DFT results

AlBIn₂P₄ (space group Amm2) by HISS => theoretical lowest direct bandgap 1.309 eV
HfO₂Sc₂ (space group Immm), on the lattice of Sc2HfN2 by DFT-PBEsol (remark: without LO-TO splitting) => highest Γ-point phonon frequency 440 cm^-1
Al₅Pt (space group P3̄m1) by r²SCAN+SOC => average DOS within approximately ±0.2 eV of the Fermi level 0.361 states/eV per atom
SnSi3 (space group Pmmn), -2.25% biaxial strain in the (010) plane by TASK => theoretical band gap 0.45 eV
MgZn2As2 (space group P-3m1) by r²SCAN50 => theoretical band gap 2.85 eV
ZnWO4 (space group I41/a) by rVV10 => lowest zone-centre optic mode frequency (negative when imaginary) -71.41 cm^-1
AlIn₅P₆ (space group Pmm2) by DFT-PBEsol (remark: without LO-TO splitting) => highest Γ-point phonon frequency 411 cm^-1
B₂Mn₂Tb (space group I4/mmm) by MACE-MPA-0 (machine-learned potential) (remark: not the ground state) => E_form -0.42 eV atom⁻¹
O₆PbSnTi₂ (space group Amm2) by mBEEF => theoretical band gap 1.87 eV
LaRb₂S₄Sc (space group P2/m) by MACE-MPA-0 (machine-learned potential) (remark: without LO-TO splitting) => highest Γ-point phonon frequency 266 cm^-1
fcc iridium, +0.8% biaxial strain in the (111) plane by vdW-DF2 => average DOS within approximately ±0.2 eV of the Fermi level 1.184 states/eV per atom, Fermi velocity averaged over the Fermi surface 6.482 10⁵ m/s, free-carrier plasma energy averaged over all directions 9.495 eV, bare in-plane plasma frequency ωp,ab 9.510 eV, free-carrier plasma energy in the c direction 9.465 eV, ρ0λ averaged over transport directions 3.946 10⁻¹⁶ Ω m² [measured: Ir (Fm-3m): product of resistivity and mean free path 3.8 10⁻¹⁶ Ω m² (film, 295 K, by Fuchs' model, Fuchs-Sondheimer fit of resistivity against thickness)]
ordered Hf₀.₅Zr₀.₅O₂ (space group Cmmm), at 3 GPa by revM06 => theoretical lowest direct bandgap 7.447 eV